crystal	symmetry	case	method	result	experiment
TlIBr$_2$	R$\bar{3}$m	-	r2SCAN+rVV10	lowest optical vibration 13 cm⁻¹; highest vibration at Γ, with the longitudinal shift 210 cm⁻¹; frequency of Tl in step with its own copies 25 cm⁻¹	-
Ba$_3$ZrO$_5$	Pmm2	-	HSE06	calculated band gap 4.20 eV	-
Rb$_6$W$_2$MoO$_{12}$	C2/m	gap: HSE06, wavelength: 500, thickness: 500	an independent-particle absorption spectrum (r2SCAN, shifted to HSE06's gap)	calculated height of the onset of absorption above the band gap 0.08 eV; refractive index at 500 nm 1.74; birefringence at 500 nm 0.016	-
Cs2In2(Te4O10)(TeO3)2	P-1	-	HSE06	volume 18.9 Å³/atom	volume = 17.95 Å³/atom (298 K, diffraction)
lithium zinc nitride	P6$_3$mc	start: r²SCAN	G₀W₀@r2SCAN	least direct gap by G0W0 from r2SCAN 1.41 eV; excess of the least direct gap over the band gap by G0W0 from r2SCAN 0.00 eV	LiZnN (F-43m): band gap = 1.98 eV (photoacoustic spectroscopy)
ScRhGe$_2$	Pbam	-	r2SCAN	formation energy -0.79 eV/atom	-
ScB$_2$C$_2$	Pbam	-	PBEsol, quasi-harmonic to first order	mean linear thermal expansion from 300 to 1000 K by PBEsol 7.3 10⁻⁶/K; mean linear thermal expansion at 300 K by PBEsol 5.4 10⁻⁶/K; mean Grüneisen parameter at 300 K by PBEsol 1.11; thermal pressure coefficient at 300 K by PBEsol 2.73 MPa/K	-
PbSe6Br2	C2/m	-	r2SCAN	electronic permittivity 6.19	-